C<sub>2</sub>SiTi in #156, (0001) in-plane biaxial strain of +2% / r2SCAN / static dielectric constant: 17.6
Ag<sub>2</sub>Ni in #71 / PBEsol / formation energy: 0.21 eV per atom
Bi<sub>3</sub>SSe<sub>2</sub> in #164 / PET-MAD-S 1.6 (machine-learned potential) / volume: 27.1 Å³ per atom
sinoite (N<sub>2</sub>OSi<sub>2</sub>) / revPBE+D3(BJ) (remark: doubtful) / hole mass (harmonic mean over directions): 3.463 m_e
AsClCuLi in #59 / r2SCAN+SOC / density of states within about 0.2 eV of the Fermi level: 0.210 states/eV per atom
HfSe<sub>6</sub>SnZr in #156, (0001) in-plane biaxial strain of +1% / PBE+D3(BJ) / strain normal to the (0001) plane: -0.522 %
AgInSn<sub>2</sub> in #187 / r2SCAN / volume: 26.0 Å³ per atom
barium calcium zirconium oxide BaCaZr2O6 in #25 / rigid-ion Morse (force field) (remark: without LO-TO splitting) / highest zone-center phonon: 898 cm⁻¹
Si<sub>3</sub>SnV<sub>4</sub>W<sub>4</sub> in #215 / PBE / formation energy: 0.62 eV per atom
CdO<sub>6</sub>Pb<sub>2</sub>W in #44 / SevenNet-0 (machine-learned potential) / lowest optical phonon at the zone centre (negative if imaginary): -84.50 cm⁻¹
2H-CSi / GW (G0W0 from PBE) / calculated smallest direct gap: 4.954 eV; vs lab value: CSi (3C, F-43m): smallest direct gap = 6.0 eV (298 K)
ordered Ge<sub>0.75</sub>Si<sub>0.25</sub>O<sub>2</sub> in #148, (0001) in-plane biaxial strain of +2.4% / PBEsol (remark: doubtful) / mean electronic relative permittivity: 5.540 / long-wavelength refractive index (mean over directions): 2.354
MoN<sub>2</sub>Zr in #164, pressure: 7.5 GPa / AM05 / density of states within about 0.2 eV of the Fermi level: 0.309 states/eV per atom
PbTe in P63/mmc, -4.5% biaxial strain in the (0001) plane / GFN1-xTB (tight binding) / lowest optical phonon at the zone centre (negative if imaginary): 39.49 cm⁻¹
TaP in I41md / PBE (remark: without LO-TO splitting) / highest zone-center phonon: 400 cm⁻¹; vs lab value: highest zone-centre phonon = 411 cm⁻¹ (single crystal, Raman at room temperature)
Ag<sub>2</sub>Cu<sub>3</sub>InSn<sub>2</sub> in #6 / vdW-DF-cx / density of states within about 0.2 eV of the Fermi level: 0.339 states/eV per atom